r²SCAN run on Au4Pt3La2 (Fmmm) finished: volume = 20.1 Å³ per atom
r2SCAN+rVV10 shifted to the HSE06 gap run on TcTlKBr6 (P-31c) finished: refractive index at long wavelengths = 2.13, electronic permittivity = 4.53, refractive index at 589 nm = 2.39, birefringence at long wavelengths = 0.003, birefringence at 589 nm = 0.043, onset of direct absorption at 1 per μm = 2.41 eV
r2SCAN+rVV10 run on ScLiK2P2 (Ibam) finished: hole mass (along a) = 0.58 m_e, hole mass (along c) = 0.59 m_e, hole mass (along b) = 16 m_e
r²SCAN run on Tl2KF8 (C2/m) finished: volume = 14.0 Å³ per atom
HSE06 run on La2CoGeO6 (P21/c) finished: sizes of the largest moments within atomic spheres (Co) = 2.62 μB
r²SCAN run on Zn10LaBa (Pmmm) finished: mean Bader charge (Ba) = 1.11 e, mean Bader charge (La) = 1.40 e, mean Bader charge (Zn) = -0.25 e
r2SCAN+U run on Ir4NiCa15O24 (P2) finished: elastic constant (C46) = 15.1 GPa
r²SCAN run on SnZn2Pd4Hf (P4/mmm) finished: interband ε2 (0.5 eV) = 50, interband ε2 (0.75 eV) = 31, interband ε2 (1 eV) = 19, interband ε2 (1.25 eV) = 20, interband ε2 (1.5 eV) = 15, interband ε2 (2 eV) = 11
r²SCAN run on Ag6ScY (C2/m) finished: elastic constant (C44) = 35.7 GPa, elastic constant (C55) = 27.2 GPa, elastic constant (C66) = 43.9 GPa, elastic constant (C15) = -17.0 GPa, elastic constant (C25) = 4.6 GPa, elastic constant (C35) = 14.7 GPa
r²SCAN run on Au6Sc2Y (C2/m) finished: mean Bader charge (Y) = 1.80 e, mean Bader charge (Sc) = 1.69 e, mean Bader charge (Au) = -0.86 e
r²SCAN run on Re4Hf9Si (P63/mmc) finished: states at Fermi level with spin-orbit coupling = 0.63 per eV per atom
r²SCAN run on Ru2K3O6 (R3) finished: mean Bader basin volume (K) = 19.9 Å³, mean Bader basin volume (Ru) = 10.7 Å³, mean Bader basin volume (O) = 15.4 Å³
r2SCAN+rVV10 run on BiY6P2Se3 (C2/m) finished: colour CIELAB (L*) = 55, colour CIELAB (a*) = 0.00, colour CIELAB (b*) = -8, colour CIELAB (C*) = 8
r²SCAN run on MnTiP (Pnma) finished: field gradient Vzz (Ti) = -1.40 ×10²¹ V/m², field gradient's asymmetry (Ti) = 0.21, quadrupole coupling size (Ti) = 8.38 MHz, highest NQR line (Ti) = 1.79 MHz, field gradient Vzz (Mn) = -1.76 ×10²¹ V/m², field gradient's asymmetry (Mn) = 0.70
r2SCAN+rVV10 run on MgLaRbTe3 (Cmcm) finished: calculated least direct gap = 2.31 eV, calculated band gap with spin-orbit coupling = 1.97 eV
r²SCAN run on AuAgMg2Ba (I4mm) finished: permittivity at 633 nm (ε1) = -12, permittivity at 633 nm (ε2) = 11
HSE06 run on ScLa3Sb4 (P2/c) finished: calculated band gap with spin-orbit coupling = 0.00 eV
r²SCAN run on Cu2PdMg3Y3 (P-62m) finished: field gradient Vzz (Pd) = 1.44 ×10²¹ V/m², field gradient's asymmetry (Pd) = 0.00, quadrupole coupling size (Pd) = 23.0 MHz, highest NQR line (Pd) = 6.90 MHz, field gradient Vzz (Cu) = 2.37 ×10²¹ V/m², field gradient's asymmetry (Cu) = 0.00
r2SCAN+rVV10 shifted to the HSE06 gap run on InMgKCl4 (P21/m) finished: refractive index at long wavelengths = 1.77, electronic permittivity = 3.12, refractive index at 589 nm = 1.81, birefringence at long wavelengths = 0.025, birefringence at 589 nm = 0.025, Abbe number = 24
HSE06 with spin–orbit coupling run on 54R-ZnS finished: mean electron mass = 0.21 electron masses [experimental value: ZnS (F-43m): electron mass 0.2 m_e (infrared cyclotron resonance in pulsed fields)]
r2SCAN+rVV10 run on TiBa2S4 (I4/mmm) finished: electron mass (in the ab plane) = 0.16 m_e
r²SCAN run on BiSnTi (Fddd) finished: calculated band gap with spin-orbit coupling = 0.00 eV
r2SCAN+rVV10 run on EuLu2Po4 (P2/m) finished: electrons per atom (filled shells, Lu 4f) = 14, band centre from the Fermi level (filled shells, Lu 4f) = -6.10 eV, electrons per atom (filled shells, Po 6p) = 4.5, band centre from the Fermi level (filled shells, Po 6p) = -2.86 eV
r2SCAN+U run on Li4NiTiO6 (C2) finished: net moment = 0.00 μB per atom
r²SCAN run on YSi (Pnma) finished: interband ε2 (0.5 eV) = 13, interband ε2 (0.75 eV) = 24, interband ε2 (1 eV) = 22, interband ε2 (1.25 eV) = 15, interband ε2 (1.5 eV) = 14, interband ε2 (2 eV) = 13
r2SCAN+U run on AgNiIrF6 (P-31c) finished: electrons per atom (filled shells, Ag 4d) = 9.9, band centre from the valence band top (filled shells, Ag 4d) = -1.36 eV, electrons per atom (filled shells, Ni 3d) = 8.2, band centre from the valence band top (filled shells, Ni 3d) = -3.76 eV, electrons per atom (filled shells, Ir 5d) = 7.0, band centre from the valence band top (filled shells, Ir 5d) = -1.82 eV
r²SCAN run on Pt2MoTi (P4/mmm) finished: reflectance (450 nm) = 62 %, reflectance (550 nm) = 60 %, reflectance (633 nm) = 61 %, reflectance (650 nm) = 61 %
r²SCAN run on Ga3Mn2Ti3 (P-62m) finished: states at the Fermi level = 0.40 per eV per atom
r²SCAN run on EuMn4Al8 (I4/mmm) finished: energy of formation = -0.31 eV per atom
r2SCAN+rVV10 run on C8H14N2O2 (P-1) finished: nearest neighbours (C–H) = 1.08 Å, nearest neighbours (C–O) = 1.23 Å, nearest neighbours (O–N) = 1.26 Å, nearest neighbours (C–N) = 1.31 Å
r²SCAN run on BaMgIn2 (R-3m) finished: electrons per atom (filled shells, Ba 5p) = 6.0, band centre from the Fermi level (filled shells, Ba 5p) = -13.98 eV, electrons per atom (filled shells, In 5s) = 1.5, band centre from the Fermi level (filled shells, In 5s) = -5.14 eV, electrons per atom (filled shells, In 5p) = 2.8, band centre from the Fermi level (filled shells, In 5p) = -1.83 eV
r²SCAN run on Zr3NbFe8 (R3m) finished: elastic constant (C11) = 264 GPa, elastic constant (C12) = 85.8 GPa, elastic constant (C13) = 78.7 GPa, elastic constant (C33) = 271 GPa, elastic constant (C44) = 82.2 GPa, elastic constant (C14) = -9.6 GPa